Simulation summary

[r²SCAN] trigonal La3ZnIn2 (space group P-3m1): average volume per atom = 29.8 Å3/atom
[PET-OMat-S (machine-learned potential)] orthorhombic SnGe6Se2S3Te2 (space group Imm2): average volume per atom = 25.0 Å3/atom
[GGA-PBEsol] monoclinic Ca8RhAg2 (space group C2/m): average volume per atom = 29.3 Å3/atom
[HSE] Cs2Li3I5 (space group C2/m): average volume per atom = 39.8 Å3/atom
[AM05] trigonal Li2NiCu9 (space group P-3m1): average volume per atom = 11.3 Å3/atom
[GGA-PBEsol] tetragonal HfCoSi (space group I4/mmm): average volume per atom = 14.3 Å3/atom
[PET-MAD-S 1.6+D3(BJ) (machine-learned potential)] monoclinic GeS2 (space group P21/c): average volume per atom = 24.5 Å3/atom; vs observed: GeS2 (I-42d): volume 22.88 Å³/atom (diffraction)
[MACE-MPA-0 (machine-learned potential)] orthorhombic Sr3GeO (space group Pnma): average volume per atom = 25.9 Å3/atom; vs observed: volume 25.73 Å³/atom (diffraction)
[r²SCAN] TaV3Mn4Co8 (space group Pm-3m): average volume per atom = 12.2 Å3/atom
[r²SCAN] tetragonal Ba2CuAuO4 (space group P4/mmm): average volume per atom = 16.8 Å3/atom
[r2SCAN+D3(BJ)] monoclinic TlAu3O6 (space group C2/m): average volume per atom = 14.2 Å3/atom
[GGA-PBEsol] monoclinic HfZr7Fe2Ni2As4 (space group Cm): average volume per atom = 17.1 Å3/atom
[SevenNet-l3i5 (machine-learned potential)] cubic HfRuFeGa (space group F-43m): average volume per atom = 14.7 Å3/atom
[PET-MAD-S 1.6+D3(BJ) (machine-learned potential)] CdZn3S3Te (space group Cm): average volume per atom = 22.7 Å3/atom
[PET-MAD-S 1.6 (machine-learned potential)] orthorhombic Na2AgCl3 (space group Immm): average volume per atom = 22.0 Å3/atom
[MACE-MPA-0 (machine-learned potential)] rhombohedral Mg6S5Se (space group R3): average volume per atom = 23.9 Å3/atom
[PET-MAD-S 1.6 (machine-learned potential)] monoclinic Nb2Mo4IrRh (space group Pm): average volume per atom = 15.8 Å3/atom
[GGA-PBEsol] trigonal Ta2Nb (space group P-3m1): average volume per atom = 17.6 Å3/atom
[GGA-PBEsol] orthorhombic CdHgSnSiP4 (space group Ama2): average volume per atom = 23.1 Å3/atom
[GGA-PBEsol] orthorhombic InGa2As2Sb (space group Imm2): average volume per atom = 26.4 Å3/atom
[PET-OMAD-S (machine-learned potential)] monoclinic Ba4CaMg3Ge4 (space group Pm): average volume per atom = 28.6 Å3/atom
[r2SCAN+D3(BJ)] orthorhombic BaZn2Sb2 (space group Pnma): average volume per atom = 27.3 Å3/atom
[GGA-PBEsol] YCuSTe (space group P21/c): average volume per atom = 20.7 Å3/atom
[PET-MAD-S 1.6+D3(BJ) (machine-learned potential)] monoclinic HfZr2Pt2Se10 (space group C2/m): average volume per atom = 24.0 Å3/atom
[PET-OMat-S (machine-learned potential)] Mg2V3O8 (space group C2/m): average volume per atom = 11.0 Å3/atom
[r²SCAN] L12 CrCo3 (space group Pm-3m): average volume per atom = 10.9 Å3/atom
[EAM (force field)] rhombohedral Co2AgAl4 (space group R3m) (remark: doubtful: it relaxed to a cell whose proportions differ from the given one's by over 8%): average volume per atom = 15.1 Å3/atom
[OFR2] orthorhombic InAl3As2P2 (space group Pmm2): average volume per atom = 22.7 Å3/atom
[GGA-PBEsol] tetragonal Mg2Sc2Co (space group I4/mmm): average volume per atom = 19.5 Å3/atom
[WC] tetragonal PbTiO3 (space group P4mm): average volume per atom = 12.7 Å3/atom; vs observed: volume 12.66 Å³/atom (90 K, diffraction)
[r²SCAN] orthorhombic ScIn3Zn2N2 (space group Amm2): average volume per atom = 16.9 Å3/atom
[EAM (force field)] Ta2Ti2Cu3 (space group P3m1): average volume per atom = 15.2 Å3/atom